Computed values

At the DFT-LDA level, PtTe [R-3m, #166] (uniaxial strain ∥ [1-100]: -1.2%) shows a density of states within about 0.2 eV of the Fermi level of 0.470 states/eV per atom and a mean Fermi velocity of 7.881 10⁵ m/s. According to DFT (PBEsol), In6AlAs6Bi [R3m, #160] has a lowest optical phonon at the zone centre (negative if imaginary) of 17.53 cm⁻¹. According to DFT-LDA, ZnFe3C [Pm-3m, #221] has a calculated band gap of 0.0 eV. In the lab, HgTe (F-43m) shows a band gap of 0.0 eV (300 K). According to r2SCAN meta-GGA, mercuric telluride [P3221, #154] has a calculated band gap of 1.0 eV. According to r2SCAN meta-GGA, SnNbBa2O6 [Fm-3m, #225] (remark: without LO-TO splitting) has a highest zone-center phonon of 711 cm-1. At the WC level, Ni5Ag3 [Cmmm] (on the lattice of Pd5Ag3) shows a magnetic moment of 0.4 μB/atom. According to SevenNet-0 (machine-learned potential), PdTa [P4/nmm, #129] has a lowest optical phonon at the zone centre (negative if imaginary) of 85.83 cm⁻¹. At the DFT (PBEsol) level, Mg5AsP7 [Cm, #8] shows a formation energy of -0.4 eV/atom. At the DFT (PBEsol) level, Al2Ag2Se3Te [C2, #5] ((001) plane strained biaxially by -3%, remaining dimensions unchanged) (remark: without LO-TO splitting) shows a highest zone-center phonon of 380 cm-1. According to r2SCAN meta-GGA, Ni2PdMoGe2 [P4mm, #99] (uniaxial strain ∥ [001]: -1.5%) has a volume of 14 Å³/atom. At the DFT (PBEsol) level, Tl2NaRbBrCl3 [Pm, #6] shows a formation energy of -1.4 eV/atom. According to HSE06 hybrid DFT, In2AuPd [P4/mmm, #123] (under 15 GPa) has a calculated band gap of 0.0 eV. According to RPA@r2SCAN, Li2NaP [R3m, #160] has a formation energy of -0.7 eV/atom. As measured, unstrained YTaO4 (C2/c) has an optical gap of 5.0 eV (single crystal, absorption edge from Tauc plots of polarized transmittance). According to HSE06 hybrid DFT, M'-YTaO4 [P2/c] (+2% biaxial strain in the (100) plane) has a calculated smallest direct gap of 6.043 eV. At the rev-vdW-DF2 level, Zn3HgSeTe3 [Amm2, #38] (remark: doubtful: it includes the strain energy of another functional's geometry) shows a formation energy of -0.3 eV/atom. According to r2SCAN meta-GGA, W2InScN6 [Pm, #6] (remark: doubtful) has a hole mass (harmonic mean over directions) of 0.906 m_e. At the DFT (PBEsol) level, CuNb2Sb3 [P-4m2] (+1.5% uniaxial strain along [001], other dimensions held) shows a density of states within about 0.2 eV of the Fermi level of 0.615 states/eV per atom, an energy relative to the unstrained cell of 3.240 meV/atom and a uniaxial stress, positive in tension of 3.457 GPa. At the MACE-MPA-0 (machine-learned potential) level, Nb3TaC4 [Pm-3m, #221] (remark: without LO-TO splitting) shows a highest zone-center phonon of 534 cm-1. In experiments on BaMoO4 (I41/a), the volume is 16.67 Å³/atom (298 K, diffraction). According to DFT (PBEsol), scheelite-type barium molybdate has a volume of 16 Å³/atom. According to PET-OMat-S (machine-learned potential), LaYCu2 [P4/mmm] (remark: without LO-TO splitting) has a highest zone-center phonon of 144 cm-1. At the DFT (PBEsol) level, Pb2Ag2S3 [C2/m, #12] (remark: without LO-TO splitting) shows a highest zone-center phonon of 276 cm-1. According to Stillinger-Weber (force field), Cd4SSe2Te [I-42m, #121] has a volume of 28 Å³/atom. At the DFT (PBEsol) level, SnSi8C [R3m, #160] shows a volume of 19 Å³/atom. At the r2SCAN meta-GGA level, Hf2ZrS6 [Cm] (+2% uniaxial strain along [100]) (remark: without LO-TO splitting) shows a highest zone-center phonon of 402 cm-1.